First-principles data

With DFT-PBEsol, we obtain for magnesium tin telluride (MgSn$_{2}$Te$_{3}$) [P$\bar{3}$m1] (remark: without LO-TO splitting) an ω$_{max}$(Γ) of 197 cm⁻¹.
Experimentally, AlN (F-43m) has a highest zone-centre phonon of 646 cm⁻¹ (film, infrared spectroscopic ellipsometry). Calculations on wurtzite AlN [P63mc] (+1% uniaxial strain along [0001], other dimensions held) with DFT-r2SCAN (remark: without LO-TO splitting) yield an ω$_{max}$(Γ) of 730 cm⁻¹.
Calculations on ordered BaS$_{0.5}$Se$_{0.5}$ [P4/mmm] with DFT-HSE06 yield a calculated E$_{g}$^dir of 2.982 eV.
Calculations on RhBr$_{3}$ (rhodium tribromide) [C2/m] (at 1 GPa) with rVV10 (remark: without LO-TO splitting) yield an ω$_{max}$(Γ) of 241 cm⁻¹.